PBEsol+SOC run on WTe2 (tungsten ditelluride), 2D slab finished: electron affinity (EA) = 3.61 eV
GGA-PBE run on Cu2Sb-type MnAlGe [P4/nmm], -3% uniaxial strain along [001], other dimensions held finished: DOS within ~0.2 eV of E_F = 0.482 states/eV per atom, spin polarization ratio near the Fermi energy = -52.91 %, maximum site-projected spin moment = 1.838 Bohr magnetons [experiment: unstrained MnAlGe (P4/nmm): ordered moment 1.4 μB (powder, for Mn, neutron diffraction)]
PET-OMat-S (machine-learned potential) run on Ni2MnHg [Fm-3m] finished: lowest optical phonon frequency at Γ (imaginary shown as negative) = 149.5 cm^-1
r2SCAN+rVV10 run on MnSbS3 [R-3], -2.4% biaxial strain in the (0001) plane, other dimensions held finished: maximum site-projected spin moment = 2.890 Bohr magnetons
GGA-PBEsol run on InAlPSb [R3m], +2.4% biaxial strain in the (0001) plane, other dimensions held finished: strain-induced change in total energy = 11.77 meV per atom, ⟨σ_∥⟩ (tension positive) = 2.800 GPa
GGA-PBEsol run on monoclinic ordered Hf0.25Ti0.75Si [Pm, no. 6], -2.4% axial strain in the [001] direction finished: atomic volume = 14.9 A^3/atom
r2SCAN meta-GGA run on cubic RuSi2 [Fm-3m, no. 225] finished: atomic volume = 15.0 A^3/atom
PET-OMat-S (machine-learned potential) run on monoclinic S2SnSr [P21/c, no. 14] finished: atomic volume = 27.5 A^3/atom
HSE06@PBE run on monoclinic ordered Mg0.375Zn0.625O [Pm, no. 6] finished: calculated direct band gap = 3.261 eV
GGA-PBEsol run on MnCoPd3Ni3 [P-4m2], -1.5% biaxial strain in the (100) plane finished: atomic volume = 12.3 A^3/atom
DFT-LDA run on rhombohedral Cu5Mo [R-3c, no. 167], (0001) plane strained biaxially by -1.5% finished: DOS within ~0.4 eV of E_F = 0.740 states/eV per atom, strain-induced change in total energy = 6.368 meV per atom, ⟨σ_∥⟩ (tension positive) = -5.868 GPa
PW91 run on rhombohedral NaBiS2 (sodium bismuth sulfide) [R-3m, no. 166], under 1.5 GPa pressure finished: calculated direct band gap = 1.602 eV [experiment: NaBiS2 (alloy, Fm-3m): band gap 1.4 eV (nanostructure, optical absorption)]
PBE+D3(BJ) run on trigonal I6ScV [P-31m, no. 162] finished: DOS within ~0.2 eV of E_F = 0.767 states/eV per atom, spin polarization ratio near the Fermi energy = 99.87 %, maximum site-projected spin moment = 1.874 Bohr magnetons
r2SCAN meta-GGA run on B2 CuSc [Pm-3m, no. 221] finished: atomic volume = 16.9 A^3/atom [experiment: volume 17.26 Å³/atom (diffraction)]
CHGNet 0.3.0 (machine-learned potential) run on hexagonal Fe3Te3Tl [P63/m, no. 176], +0.8% axial strain in the [0001] direction finished: strain-induced change in total energy = 0.219 meV per atom, tension-positive uniaxial stress = 0.307 GPa
HSEsol run on orthorhombic SiO2 (silica) [Ima2, no. 46], (001) plane strained biaxially by -1% finished: calculated direct band gap = 7.729 eV [experiment: unstrained SiO2 (P42/mnm): optical gap 8.75 eV (single crystal, 290 K, optical absorption threshold)]